Simulation summary

Within HISS+SOC, BaSr2Ag3O6 (C2/m) is found to have a N(E) within ~0.4 eV of EF of 0.120 states/eV per atom. Within DFT (r2SCAN), ordered PbS₀.₂Se₀.₄Te₀.₄ (#166) (R3̄m ordering, 43% unlike pairs) (remark: doubtful) is found to have an electron effective mass m* of 0.24 m_0. Mn2Fe5Pd3 (P2/m) was studied in hybrid DFT (HSE06), where its N(E) within ~0.2 eV of EF equals 0.260 states/eV per atom, its electron spin polarization in an energy window around EF equals -22.04 % and its largest atomic spin magnetic moment equals 4.032 μ_B. Experiment gives unstrained ZrS (P4/nmm) a volume of 19.88 Å³/atom (diffraction). Within DFT (PBEsol), ZrS (#129) (biaxial ε∥ = +3%, (110) plane) is found to have a V/N of 18.2 Å³ per atom. MnNi₆Mg (#187) was studied in PET-OMat-S (machine-learned potential), where its wavenumber of the lowest-lying optical phonon at the Brillouin zone centre (negative if imaginary) equals 121.1 cm⁻¹. NbO (#119) was studied in DFT (r2SCAN) (remark: doubtful), where its lattice constant a equals 2.799 Å and its unit-cell edge length c equals 6.436 Å. Within rMS-RPBEl, ordered Mg₆ZnIn₁.₅Ga₀.₅ (#174) (biaxial ε∥ = +2%, (101̄0) plane) is found to have a N(E) within ~0.4 eV of EF of 0.391 states/eV per atom. Within DFT (r2SCAN), C₄H₁₂CuN₂O₄ (#14) is found to have a largest atomic spin magnetic moment of 0.621 μ_B. Within DFT (r2SCAN), Ti2ZrMoC4 (C2/m) is found to have a B0 of 272 GPa. Within DFT (r2SCAN), Al₂Ga₃N₃As₂ (#5) (biaxial ε∥ = +1.5%, (001) plane) is found to have a computed VBM–CBM gap of 1.44 eV. Nb2CrMn3Co6 (C2/m) was studied in HISS, where its N(E) within ~0.4 eV of EF equals 0.207 states/eV per atom, its electron spin polarization in an energy window around EF equals 40.27 % and its largest atomic spin magnetic moment equals 3.832 μ_B. SnGe₂SSe₅ (#8) (biaxial ε∥ = +1.6%, (001) plane) was studied in HSE06+D3, where its distance from selenium to the furthest atom in its first coordination sphere equals 2.704 Å and its (001) out-of-plane strain equals -1.219 %.